Calculated properties

compound  symmetry  case  measured  theory  result
Ba2YInSe5  Cmc21  -  band gap 2.31 eV (powder, diffuse reflectance)  PBE+D3  computed least direct gap 1.13 eV
SnF4  I4/mmm, No. 139  -  formation enthalpy -1188 kJ/mol (298.15 K)  BEEF-vdW, with its ensemble's spread  formation energy -2.48 eV/atom
CsBi3Se5  Pnma  -  -  BEEF-vdW  formation energy -0.61 eV/atom
skutterudite IrSb3  -  r²SCAN-relaxed geometry  -  HSE06 with spin-orbit coupling  computed band gap 0.69 eV
zinc-blende BP  F-43m  -  zone-centre LO phonon 829 cm⁻¹ (zincblende)  r2SCANh  highest phonon at Γ with LO-TO splitting 837 cm⁻¹; LO phonon at Γ 837 cm⁻¹
YbB6  Pm-3m  -  -  MS2  net magnetic moment 0.03 μB/atom
cubic CsCaCl3  -  -  -  PBE0  computed band gap 7.43 eV
Ca3Fe2Si3O12  Ia-3d  -  shear modulus 90 GPa (andradite, garnet, single crystal, 298 K, 96 mol% andradite), C11 289 GPa (andradite, garnet, single crystal, 298 K, 96 mol% andradite), C12 92 GPa (andradite, garnet, single crystal, 298 K, 96 mol% andradite)  BEEF-vdW  isotropic shear modulus 74.6 GPa; isotropic Young's modulus 188 GPa; isotropic Poisson's ratio 0.261; elastic constant C11 237 GPa; elastic constant C12 77.8 GPa; elastic constant C13 77.8 GPa
Tl2CdSnSe4  I-42m, No. 121  -  -  B3LYP  volume 32.1 Å³/atom
Co2B  I4/mcm  -  volume 8.85 Å³/atom (diffraction)  LAK  volume 9.0 Å³/atom
Eu2O2(SO4)  C2/c  -  -  rVV10  spin moment of Eu 6.02 μB; spin moment of O 0.22 μB
villiaumite (NaF)  -  -  shear modulus 31 GPa (rocksalt), Young's modulus 76 GPa, Poisson's ratio 0.236 (NaCl structure, polycrystal, 298 K, Voigt-Reuss-Hill average of single-crystal constants, from single-crystal elastic constants), C11 97 GPa (NaCl type, single crystal, 300 K), C12 23.8 GPa (NaCl type, single crystal, 300 K)  r2SCANh  isotropic shear modulus 36.1 GPa; isotropic Young's modulus 89.1 GPa; isotropic Poisson's ratio 0.232; elastic constant C11 121 GPa; elastic constant C12 22.8 GPa; elastic constant C13 22.8 GPa